{"formula": "rhombohedral SrC6", "sg": "R-3m, rhombohedral", "xc": "PET-OMat-S (machine-learned potential)", "formation energy from the elements [eV per atom]": -0.2}
{"formula": "orthorhombic Ti3Te", "sg": "Cmcm, orthorhombic", "xc": "MACE-MPA-0 (machine-learned potential)", "formation energy from the elements [eV per atom]": -0.3}
{"formula": "monoclinic InAlSe3", "sg": "Cc, monoclinic", "xc": "r2SCAN", "formation energy from the elements [eV per atom]": -0.8}
{"formula": "trigonal Pd2RhIn3", "sg": "P-3m1, trigonal", "xc": "LDA", "formation energy from the elements [eV per atom]": -0.5}
{"formula": "Ba4Cd2Sb3P", "sg": "Cm", "xc": "r2SCAN", "formation energy from the elements [eV per atom]": -1.1}
{"formula": "monoclinic Pd5Sn", "sg": "C2/m, monoclinic", "xc": "r2SCAN-L", "formation energy from the elements [eV per atom]": -0.3}
{"formula": "zircon-type LuPO4", "sg": "I41/amd", "xc": "r2SCAN+rVV10", "formation energy from the elements [eV per atom]": -3.3, "expt.": "formation enthalpy -1956 kJ/mol, or -3.378 eV/atom (powder, 298.15 K, oxide-melt solution calorimetry)"}
{"formula": "orthorhombic ordered ZnSe0.75Te0.25", "sg": "Pmm2, orthorhombic", "xc": "WC", "remark": "doubtful: it includes the strain energy of another functional's geometry", "formation energy from the elements [eV per atom]": -0.6}
{"formula": "Sr5MgSe5S", "sg": "Cm", "xc": "r2SCAN", "formation energy from the elements [eV per atom]": -2.2}
{"formula": "cubic TiNiCo4", "sg": "F-43m, cubic", "xc": "MACE-MPA-0 (machine-learned potential)", "formation energy from the elements [eV per atom]": -0.1}
{"formula": "tetragonal Mg2ZnN2", "sg": "I4/mmm, tetragonal", "xc": "PBEsol", "formation energy from the elements [eV per atom]": -0.6}
{"formula": "SrCaCo4Ge4", "sg": "Cmmm", "xc": "optB88-vdW", "remark": "doubtful: it includes the strain energy of another functional's geometry", "formation energy from the elements [eV per atom]": -0.5}
{"formula": "monoclinic ScHf3Zr", "sg": "Cm, monoclinic", "xc": "r2SCAN", "formation energy from the elements [eV per atom]": 0.1}
{"formula": "orthorhombic BaAg2MoS4", "sg": "I222, orthorhombic", "xc": "PBEsol", "remark": "not the ground state", "formation energy from the elements [eV per atom]": -0.7}
{"formula": "tetragonal Nb3Se2", "sg": "I4/mmm, tetragonal", "xc": "LDA", "remark": "doubtful: it includes the strain energy of another functional's geometry", "formation energy from the elements [eV per atom]": -0.6}
{"formula": "monoclinic Li2Ba2ZrSeS4", "sg": "C2/m, monoclinic", "xc": "LDA", "remark": "doubtful: it includes the strain energy of another functional's geometry", "formation energy from the elements [eV per atom]": -1.8}
{"formula": "hexagonal SrAuSi", "sg": "P6_3/mmc, hexagonal", "xc": "PET-OMat-S (machine-learned potential)", "formation energy from the elements [eV per atom]": -0.6}
{"formula": "hexagonal BaMgBO3F", "sg": "P-6, hexagonal", "xc": "LDA", "formation energy from the elements [eV per atom]": -3.4}
{"formula": "rhombohedral Ga3Al2N4As", "sg": "R3m, rhombohedral", "xc": "OFR2", "formation energy from the elements [eV per atom]": -0.8}
{"formula": "Li2CdGeSe2Te2", "sg": "C2", "xc": "HSE06", "formation energy from the elements [eV per atom]": -0.7}
{"formula": "tetragonal TiVTa6", "sg": "P4/mmm, tetragonal", "xc": "PET-MAD-S 1.6 (machine-learned potential)", "formation energy from the elements [eV per atom]": 0.0}
{"formula": "rhombohedral RaGa2H6", "sg": "R3m, rhombohedral", "xc": "r2SCAN", "formation energy from the elements [eV per atom]": -0.1}
{"formula": "LaIrH6", "sg": "R-3m", "xc": "vdW-DF-cx", "formation energy from the elements [eV per atom]": -0.6}
{"formula": "monoclinic Cu2Ga2Te3S", "sg": "C2, monoclinic", "xc": "HSE06", "formation energy from the elements [eV per atom]": -0.5}
{"formula": "hexagonal NbNi6Al", "sg": "P-6m2, hexagonal", "xc": "r2SCAN+rVV10", "remark": "doubtful: it includes the strain energy of another functional's geometry", "formation energy from the elements [eV per atom]": -0.3}
{"formula": "tetragonal HfMnAu4", "sg": "P4/mmm, tetragonal", "xc": "LDA", "remark": "doubtful: it includes the strain energy of another functional's geometry", "formation energy from the elements [eV per atom]": -0.2}
{"formula": "CsKLi4AsP", "sg": "Pmm2", "xc": "PBEsol", "formation energy from the elements [eV per atom]": -0.6}
{"formula": "orthorhombic Y2PdAg", "sg": "Amm2, orthorhombic", "xc": "BLYP", "remark": "doubtful: it includes the strain energy of another functional's geometry", "formation energy from the elements [eV per atom]": -0.7}
{"formula": "tetragonal MgCo3Al2", "sg": "P4/mmm, tetragonal", "xc": "PET-OMat-S (machine-learned potential)", "formation energy from the elements [eV per atom]": -0.4}
{"formula": "cubic Ba2TiSnSe6", "sg": "Fm-3m, cubic", "xc": "PBEsol", "formation energy from the elements [eV per atom]": -1.1}
{"formula": "cubic Ca3PbO5", "sg": "P-43m, cubic", "xc": "MACE-MPA-0 (machine-learned potential)", "formation energy from the elements [eV per atom]": -2.2}
{"formula": "SrAlSiP3", "sg": "P21", "xc": "vdW-DF3-opt1", "remark": "doubtful: it includes the strain energy of another functional's geometry", "formation energy from the elements [eV per atom]": -0.6}